Simulation summary

a zinc-blende ZnTe(110) slab (12.9 Å film) was studied in RPBE, where its ionisation energy equals 5.01 eV. In experiments on it, the ionisation energy is 5.76 eV ((110) face). a VTaC2(110) slab in P4/mmm, no. 123 (6.5 Å film) was studied in GGA-PBEsol, where its density of states N(E) averaged over approximately EF ± 0.2 eV equals 0.679 states/eV per atom. Substitutional fluorine on the oxygen site (FO) (next to 2 Ru and 1 W) in WRuO4 in P-421m, no. 113 (1 in 16) was studied in r²SCAN, where its density of states N(E) averaged over approximately EF ± 0.4 eV equals 0.241 states/eV per atom. a hcp Hf(11-20) slab in P63/mmc, no. 194 (4.8 Å film) was studied in GGA-PBE, where its electron work function equals 3.37 eV. As measured, Hf (hcp, P63/mmc) has a work function of 3.9 eV (photoemission). Within WC, a rock-salt TiC(001) slab (10.7 Å film) is found to have a density of states N(E) averaged over approximately EF ± 0.2 eV of 0.158 states/eV per atom. Within GGA-PBE, the (010) surface of Ba2BiTaO6 in C2/m (6.1 Å film) is found to have a nearest-neighbor distance averaged over all atoms of 2.115 Å, a slab thickness between the outermost nuclei of 4.906 Å and a minimum atomic pair distance r_min of 1.846 Å. a HfCoGa(10-10) slab in P-62m, no. 189 (17.9 Å film) was studied in GGA-PBEsol, where its surface energy per unit area equals 2.44 J m⁻². Within PET-MAD-S 1.6 (machine-learned potential), the (11-20) surface of InAlN2 in P3m1 (6.6 Å film) is found to have a surface energy per unit area of 1.56 J m⁻². a TiRh(11-20) slab in R-3m, no. 166 (5.9 Å film) was studied in AM05, where its density of states N(E) averaged over approximately EF ± 0.2 eV equals 1.044 states/eV per atom. Substitutional oxygen on the fluorine site (OF) (10-fold site) in NaYF4 in R-3m, no. 166 (25% O) was studied in GGA-PBE, where its net spin magnetic moment per cell equals 1 μB and its largest atomic spin magnetic moment equals 0.662 μB. Within r2SCAN+rVV10, Te substituting for Sb in MgAgSb in I-4m2 (under +1.2% of biaxial strain in the (001) plane, 1 in 8) (remark: doubtful: it includes the strain energy of another functional's geometry) is found to have a substitution energy of 0.18 eV. The neutral sulfur vacancy (VS) in a sheet of Hf3S2Se2Te2 (27-atom cell) was studied in GGA-PBE, where its density of states N(E) averaged over approximately EF ± 0.4 eV equals 0.319 states/eV per atom.